Computed values

[r2SCAN] Pb2SnSe2Te (Imm2), (100) slab, 8.7 Å thin film: conduction band minimum below the vacuum level = 3.78 eV
[PBE+D3(BJ)] MoSSe (P3m1), neutral Va_Se defect (site 4 of 4), 36-atom simulation cell: avg. 1NN radial relaxation around the defect (+ outward, − inward) = -0.022 Å, largest displacement of a host atom = 0.034 Å
[PBEsol] SiGe3O8 (C2), Cl_O defect (site 2 of 4), doped with 6.25% chlorine: total magnetic moment per cell = 1 μ_B, maximum local spin moment = 0.218 μ_B
[PBEsol] SnSi2CGe2 (Imm2), (100) slab, 7.2 Å thin film: work function Φ = 4.78 eV
[rVV10] omega-phase Zr, (0001) slab, 11.4 Å thin film: work function Φ = 3.70 eV; vs observed: Zr (P63/mmc): work function 3.93 eV (mean of literature values)
[GFN1-xTB (tight binding)] ZrMoS4 (P-6m2), neutral Mo-on-S antisite (next to 3 Mo), 24-atom cell (remark: doubtful: it relaxed to a cell whose proportions differ from the given one's by over 8%): density of electronic states g(E) within roughly 0.4 eV on either side of the Fermi level = 0.470 states/eV per atom
[rigid-ion Morse (force field)] t-ZrO2 (remark: doubtful: this method may have relaxed the cell to another structure than the given one): volume per atom = 11.0 Å3/atom; vs observed: volume 11.13 Å³/atom (diffraction)
[MACE-MPA-0 (machine-learned potential)] MgCd2ZnS4 (P3m1), (11-20) slab, 6.0 Å thin film: surface formation energy = 0.38 J/m^2